Q: What does PET-MAD-S 1.6+D3(BJ) (machine-learned potential) give for aluminum bismuth oxide (AlBiO4) in Cmmm, no. 65?
A: The average volume per atom is 11.1 Å³/atom.

Q: What does mBEEF give for the Mn-Fe-Pb compound Mn2FePb in P4/mmm, no. 123 (remark: doubtful)?
A: The average volume per atom is 16.9 Å³/atom.

Q: What does SevenNet-l3i5 (machine-learned potential) give for the Mg-Hf-Au compound MgHf2Au3 in P4/mmm, no. 123?
A: The average volume per atom is 19.3 Å³/atom.

Q: What does GGA-PBEsol give for InB4AsSb4 in R3m?
A: The average volume per atom is 19.7 Å³/atom.

Task: estimate the DFT-LDA result for tin carbide (Sn7C) in Pm, no. 6.
Answer: average volume per atom 27.7 Å³/atom

Task: estimate the DFT-LDA result for HgSnBiAs in I212121.
Answer: average volume per atom 31.5 Å³/atom

Q: What does PET-OMAD-S (machine-learned potential) give for kesterite Cu2ZnSiS4 in I-4, no. 82?
A: The average volume per atom is 17.6 Å³/atom.
Experimentally, Cu2ZnSiS4 (Pmn21) has a volume of 18.26 Å³/atom (296 K, diffraction).

Task: estimate the r²SCAN result for Ca4Cu4SbAs3 in I4mm, no. 107.
Answer: average volume per atom 20.3 Å³/atom

Q: What does r²SCAN give for zirconium tantalum carbide (ZrTa2C) in Cmmm, no. 65?
A: The average volume per atom is 16.3 Å³/atom.

Task: estimate the AM05 result for Ag2MgGeTe4 in I-4.
Answer: average volume per atom 31.4 Å³/atom

Q: What does GGA-PBEsol give for the Sc-Co-In compound Sc2CoIn in P4/mmm, no. 123 ((100) biaxial strain, ε = -1%)?
A: The average volume per atom is 18.0 Å³/atom.

Task: estimate the MACE-MPA-0 (machine-learned potential) result for sodium lithium molybdenum fluoride (NaLi2MoF6) in R-3, no. 148 (uniaxially strained by +3% along [0001]).
Answer: average volume per atom 13.2 Å³/atom

Task: estimate the r²SCAN result for normal spinel MgAl2O4 ((111) biaxial strain, ε = -1.6%).
Answer: average volume per atom 9.2 Å³/atom
Experiment gives unstrained MgAl2O4 (Fd-3m) a volume of 9.45 Å³/atom (diffraction).

Q: What does GFN1-xTB (tight binding) give for MoNbS2Se2 in Amm2, no. 38 (remark: doubtful: it relaxed to a cell whose proportions differ from the given one's by over 8%)?
A: The average volume per atom is 17.6 Å³/atom.

Q: What does HSE03 give for niobium titanium silicide (NbTiSi) in I4/mmm, no. 139?
A: The average volume per atom is 15.6 Å³/atom.

Task: estimate the r²SCAN result for the Sc-Zr-Zn compound ScZr2Zn in I-4m2, no. 119.
Answer: average volume per atom 20.6 Å³/atom

Q: What does GGA-PBEsol give for cesium sodium iridium chloride (Cs2NaIrCl6) in Fm-3m, no. 225 (uniaxially strained by +1.6% along [110])?
A: The average volume per atom is 26.8 Å³/atom.

Q: What does MS2 give for SrLaPSe in R3m, no. 160 ((0001) biaxial strain, ε = +0.8%)?
A: The average volume per atom is 29.6 Å³/atom.

Q: What does WC give for Al3P2As in I-4m2, no. 119?
A: The average volume per atom is 21.3 Å³/atom.

Q: What does GGA-PBEsol give for Zr2Se in P63/mmc?
A: The average volume per atom is 21.1 Å³/atom.
In the lab, Zr2Se (Pnnm) shows a volume of 19.98 Å³/atom (diffraction).

Q: What does r2SCAN+D3(BJ) give for the Hf-V-Pt compound Hf2V3Pt in R-3m, no. 166 (uniaxially strained by +1.5% along [0001])?
A: The average volume per atom is 16.1 Å³/atom.

Task: estimate the PET-OMAD-S (machine-learned potential) result for Sn4BN3 in Pm-3m, no. 221.
Answer: average volume per atom 13.7 Å³/atom

Q: What does r²SCAN give for iron boride (FeB) in Cmcm, no. 63 ((001) biaxial strain, ε = -1.2%)?
A: The average volume per atom is 7.9 Å³/atom.
When unstrained FeB (Pnma) is measured, the volume is 8.23 Å³/atom (300 K, diffraction).

Q: What does r²SCAN give for magnesium silicide (Mg2Si3) in Pnnm, no. 58?
A: The average volume per atom is 19.2 Å³/atom.